Simulation summary

formula, symmetry, system, method, remark, ρ_ph(300 K) in the ab plane [micro-ohm cm], 300 K lattice-scattering resistivity along c [micro-ohm cm], total EPC strength λ, 300 K electron mean free path [nm], observed
hcp Sc, -, -, r2SCAN, -, 85.30, 34.21, 0.629, 1.868, "resistivity 70.9 μΩ cm (in the basal plane, 295 K, handbook value), resistivity 26.9 μΩ cm (along c, 295 K, handbook value)"
LaPtGeN, P4/nmm, -, r2SCAN, -, 59.83, 50.80, 0.483, 4.370, -
Mg4AuCu3, P4/mmm, -, r2SCAN, -, 5.137, 5.357, 0.298, 19.03, -
Zr4TiCu, P4/mmm, -, PBEsol, doubtful, 106.0, 163.7, 1.906, 1.135, -
ZrTi2N3, P-6m2, -, PBEsol, doubtful, 27.36, 10.16, 0.347, 8.332, -
hafnium nickel silicide HfNi2Si2, "I4/mmm, no. 139", under uniaxial strain of +2% in the [001] direction, r2SCAN, -, 15.84, 8.304, 0.287, 8.933, -
NbW3CN3, "P3m1, no. 156", -, r2SCAN, -, 51.11, 45.96, 1.244, 2.885, -
WTa2VC3, R3m, -, r2SCAN, -, 53.37, 86.72, 0.587, 3.003, -
Mg2TiAl intermetallic, "P4/mmm, no. 123", lattice parameters set to Mg2TiSn values, r2SCAN, -, 18.10, 22.38, 0.184, 9.408, -
Mo3Ru5 intermetallic, "P-6m2, no. 187", -, r2SCAN, -, 18.60, 39.24, 0.797, 3.710, -
ScPt6Zn intermetallic, "P4/mmm, no. 123", -, r2SCAN, -, 17.31, 21.49, 0.421, 6.457, -
CaPtNiGa2 intermetallic, "I-4m2, no. 119", -, r2SCAN, -, 23.90, 16.13, 0.323, 7.916, -
ordered Hf0.5Zr1.5P, "I4mm, no. 107", lattice parameters set to HfTi3P2 values, r2SCAN, -, 18.01, 29.78, 0.478, 6.671, -
Y3O, P6322, on the lattice of Sc3O, r2SCAN, doubtful, 144.7, 50.35, 1.046, 1.347, -
strontium lanthanum ruthenium germanide SrLaRu2Ge2, "P4mm, no. 99", -, r2SCAN, -, 89.08, 66.31, 0.411, 3.193, -
Sc2Y intermetallic, "I4/mmm, no. 139", -, r2SCAN, doubtful, 85.61, 141.1, 0.958, 1.286, -
CaMg2Pt2 intermetallic, "I4/mmm, no. 139", lattice parameters set to CaMg2Au2 values, PBEsol, -, 15.19, 4.766, 0.228, 17.42, -
copper silicide Cu3Si, "P4/mmm, no. 123", -, PBEsol, -, 5.699, 6.632, 0.293, 16.12, "Cu3Si (phase not stated): resistivity 53 μΩ cm (film, 293 K)"
palladium germanide PdGe, "P4/nmm, no. 129", -, PBEsol, -, 12.39, 6.868, 0.244, 18.11, "PdGe (Pnma): resistivity 30 μΩ cm (film, 295 K), resistivity 13 μΩ cm (grown by annealing Pd film on undoped Ge(001))"
lanthanum silver antimonide LaAgSb, "P63/mmc, no. 194", -, r2SCAN, -, 150.9, 104.8, 0.964, 1.526, -
delafossite PdCoO2, "R-3m, no. 166", pressure: 7.5 GPa, r2SCAN, -, 2.634, 997.0, 0.054, 59.15, "PdCoO2 (delafossite, R-3m) at ambient pressure: resistivity 2100 μΩ cm (along c, 298 K); PdCoO2 (delafossite 3R, R-3m): resistivity 3.1 μΩ cm (in the basal plane, 295 K, four-wire transport on focused-ion-beam-patterned crystal)"
ScB2C2, "I4/mcm, no. 140", -, r2SCAN, -, 20.87, 19.48, 0.598, 6.637, -
magnesium hafnium indium nitride MgHf4InN2, "P-6m2, no. 187", lattice parameters set to MgTi4InN2 values, PBEsol, -, 29.64, 56.50, 0.428, 7.809, -
Ca2AgAl7 intermetallic, "P4mm, no. 99", -, r2SCAN, -, 9.996, 149.7, 0.227, 17.30, -